## θ-Ga2Cu [P4/mmm, #123], +4.5% biaxial strain in (001), no Poisson relaxation
DFT (LDA) results
mean density of states in a window of roughly ±0.2 eV centred on E_F: 0.311 states/eV per atom
average Fermi velocity: 10.47 10⁵ m/s
half-trace of the in-plane stress tensor (compression negative): 7.257 GPa

## hexagonal CuCaP [P6_3/mmc, #194], -3% axial strain in the [0001] direction
revTPSS results
mean density of states in a window of roughly ±0.2 eV centred on E_F: 0.116 states/eV per atom

## orthorhombic Ti2ZrHfN4 [Cmmm, #65], +4.5% equibiaxial strain in (001)
TPSS results
mean density of states in a window of roughly ±0.2 eV centred on E_F: 0.460 states/eV per atom

## tetragonal TaTiO4 [P-4m2, #115], at the lattice parameters of YTaO4
DFT-r2SCAN results
mean density of states in a window of roughly ±0.2 eV centred on E_F: 0.282 states/eV per atom
near-E_F spin polarization: 78.07 %
largest single-site spin moment (m_max): 0.637 μB

## trigonal Ga3AuCo [P3m1, #156], at the lattice parameters of CoAuAl3
DFT (LDA) results
mean density of states in a window of roughly ±0.2 eV centred on E_F: 0.251 states/eV per atom

## rock-salt chromium nitride
DFT-PBEsol results
remark: not the ground state
mean density of states in a window of roughly ±0.2 eV centred on E_F: 1.119 states/eV per atom
average Fermi velocity: 2.606 10⁵ m/s
near-E_F spin polarization: 51.69 %
largest single-site spin moment (m_max): 1.737 μB
experiment: ordered moment 2.4 μB (for Cr, in the orthorhombic phase below the Néel point, by neutron diffraction)

## orthorhombic Al4Cu [Ccce, #68], at the lattice parameters of PtAl4
DFT-r2SCAN results
remark: doubtful: the k-mesh, or the interpolation on it, may be too coarse
mean density of states in a window of roughly ±0.2 eV centred on E_F: 0.286 states/eV per atom

## AgIn [Pm-3m]
vdW-DF-C09 results
mean density of states in a window of roughly ±0.2 eV centred on E_F: 0.387 states/eV per atom
average Fermi velocity: 12.08 10⁵ m/s
c11: 64.07 GPa
c12: 79.44 GPa
c44: 8.85 GPa

## trigonal Bi3Ga2In [P3m1, #156], -0.8% equibiaxial strain in (0001)
PBEsol+D3 results
mean density of states in a window of roughly ±0.2 eV centred on E_F: 0.113 states/eV per atom

## tetragonal dihafnium nitride [P4_2/mnm, #136]
WC results
mean density of states in a window of roughly ±0.2 eV centred on E_F: 0.418 states/eV per atom

## cubic CdCu [Pm-3m, #221], +1% equibiaxial strain in (001)
LAK results
mean density of states in a window of roughly ±0.2 eV centred on E_F: 0.262 states/eV per atom
average Fermi velocity: 14.37 10⁵ m/s
half-trace of the in-plane stress tensor (compression negative): 1.090 GPa

## cubic SnLi2 [Fm-3m, #225], at the lattice parameters of Mg2Sn
r2SCAN+D3(BJ) results
mean density of states in a window of roughly ±0.2 eV centred on E_F: 0.693 states/eV per atom
average Fermi velocity: 6.245 10⁵ m/s

## hexagonal ReTiGe [P-62m, #189], +2% axial strain in the [11-20] direction
WC results
remark: doubtful: the k-mesh, or the interpolation on it, may be too coarse
mean density of states in a window of roughly ±0.2 eV centred on E_F: 0.237 states/eV per atom

## hexagonal Pt3Ru5 [P-6m2, #187], +1.6% equibiaxial strain in (0001)
DFT-r2SCAN results
mean density of states in a window of roughly ±0.2 eV centred on E_F: 1.125 states/eV per atom
strain-induced change in total energy: 11.95 meV atom⁻¹
half-trace of the in-plane stress tensor (compression negative): 8.081 GPa

## orthorhombic AgPtMo2 [Pmm2, #25], uniaxial ε_[010] = -3.6%, ε_⊥ = 0
vdW-DF-cx results
mean density of states in a window of roughly ±0.2 eV centred on E_F: 0.532 states/eV per atom

## SnTiSe4, two-dimensional (2D) nanosheet
DFT-PBE results
mean density of states in a window of roughly ±0.2 eV centred on E_F: 0.219 states/eV per atom

## L12 Ni3Ge [Pm-3m]
WC results
mean density of states in a window of roughly ±0.2 eV centred on E_F: 0.586 states/eV per atom
average Fermi velocity: 1.458 10⁵ m/s

## tetragonal TlCr2 [I4/mmm, #139], -1.5% equibiaxial strain in (001)
DFT (LDA) results
mean density of states in a window of roughly ±0.2 eV centred on E_F: 0.935 states/eV per atom
average Fermi velocity: 2.909 10⁵ m/s

## orthorhombic zirconium cobalt hydride [Cmcm, #63], ferromagnetic order
DFT-PBEsol results
mean density of states in a window of roughly ±0.2 eV centred on E_F: 0.465 states/eV per atom
near-E_F spin polarization: 4.23 %
largest single-site spin moment (m_max): 0.267 μB

## orthorhombic PtCo3Fe2 [Cmmm, #65], -2% axial strain in the [001] direction
DFT-PBEsol results
mean density of states in a window of roughly ±0.2 eV centred on E_F: 0.842 states/eV per atom
near-E_F spin polarization: -64.48 %
largest single-site spin moment (m_max): 2.757 μB
strain-induced change in total energy: 2.810 meV atom⁻¹
tension-positive uniaxial stress: -3.643 GPa

## monoclinic ZrTaSe4 [P2/m, #10]
DFT-PBEsol results
mean density of states in a window of roughly ±0.2 eV centred on E_F: 0.366 states/eV per atom

## BiNb2SbS4 [P-3m1], +1% biaxial strain in the (0001) plane
DFT-PBEsol results
remark: doubtful
mean density of states in a window of roughly ±0.2 eV centred on E_F: 0.231 states/eV per atom

## AgCuRu2 [Pmmm]
DFT-PBEsol results
mean density of states in a window of roughly ±0.2 eV centred on E_F: 1.261 states/eV per atom
average Fermi velocity: 3.274 10⁵ m/s

## monoclinic Ru5W2Ta3 [P2/m, #10], +2% equibiaxial strain in (001)
DFT-PBEsol results
mean density of states in a window of roughly ±0.2 eV centred on E_F: 0.598 states/eV per atom